Within HSE06, K2PtTe2 [Immm] is found to have a calculated direct gap Eg^dir of 2.18 eV and a calculated fundamental gap including spin–orbit effects of 1.41 eV.
Experiment gives Gd2O3 (C2/m) an optical gap of 5.1 eV (roughly, at an unstated temperature, by electron energy-loss spectroscopy, on a thinned polycrystal). B-gadolinium(III) oxide was studied in HSE06, where its calculated direct gap Eg^dir equals 5.29 eV.
MgZnSi2As4 [No. 82] was studied in HSE06, where its calculated direct gap Eg^dir equals 1.81 eV and its calculated fundamental gap including spin–orbit effects equals 1.75 eV.
Within HSE06, K2MgSe2 [No. 72] is found to have a calculated direct gap Eg^dir of 3.66 eV and a calculated fundamental gap including spin–orbit effects of 3.40 eV.
Au(SO2)(AsF6) [P21/c] was studied in HSE06, where its calculated direct gap Eg^dir equals 2.84 eV.
Experiment gives Zn0.8Mg0.2O (alloy, Fm-3m) a smallest direct gap of 4.73 eV (film, abstract says band gap). MgZn4O5 [Cmc21] was studied in HSE06, where its calculated direct gap Eg^dir equals 2.95 eV.
Within HSE06, ordered Mg0.25Cd0.75S [No. 215] is found to have a calculated direct gap Eg^dir of 2.66 eV and a calculated fundamental gap including spin–orbit effects of 2.63 eV.
Within PBE0, Al2SnO5 [No. 63] is found to have a calculated direct gap Eg^dir of 6.06 eV, a calculated fundamental gap including spin–orbit effects of 5.94 eV, a density ρ of 4.81 g cm⁻³ and an energy relative to the most stable decomposition products of 87 meV/atom.
Bi2Si3O9 [No. 176] was studied in r2SCANh, where its calculated direct gap Eg^dir equals 5.15 eV, its density ρ equals 5.59 g cm⁻³ and its energy relative to the most stable decomposition products equals 2 meV/atom.
InSiS3 [No. 162] was studied in HSE06, where its calculated direct gap Eg^dir equals 2.86 eV and its calculated fundamental gap including spin–orbit effects equals 2.01 eV.
Within HSE06, langasite-type BNGS is found to have a calculated direct gap Eg^dir of 5.31 eV and a calculated fundamental gap including spin–orbit effects of 5.20 eV.
When W0.75Mo0.25S2 (alloy, P63/mmc) is measured, the band gap is 2.27 eV (1 layer, 300 K, scanning tunnelling spectroscopy). ordered W0.75Mo0.25S2 [No. 187] was studied in HSE06, where its calculated direct gap Eg^dir equals 1.85 eV.
Within r2SCANh, AgCuHgSnSe4 [No. 82] is found to have a calculated direct gap Eg^dir of 0.33 eV, a density ρ of 6.38 g cm⁻³ and an energy relative to the most stable decomposition products of -3 meV/atom.
Ba6ZrS8 [No. 225] was studied in HSE06, where its calculated direct gap Eg^dir equals 3.16 eV and its calculated fundamental gap including spin–orbit effects equals 3.12 eV.
Within HSE06, Ba3Te2O9 [P63/mmc] is found to have a calculated direct gap Eg^dir of 4.54 eV.
As measured, As4S4 (α-realgar, P21/c) has a band gap of 2.4 eV. arsenic(II) sulfide [No. 15] was studied in HSE06, where its calculated direct gap Eg^dir equals 2.53 eV and its calculated fundamental gap including spin–orbit effects equals 2.37 eV.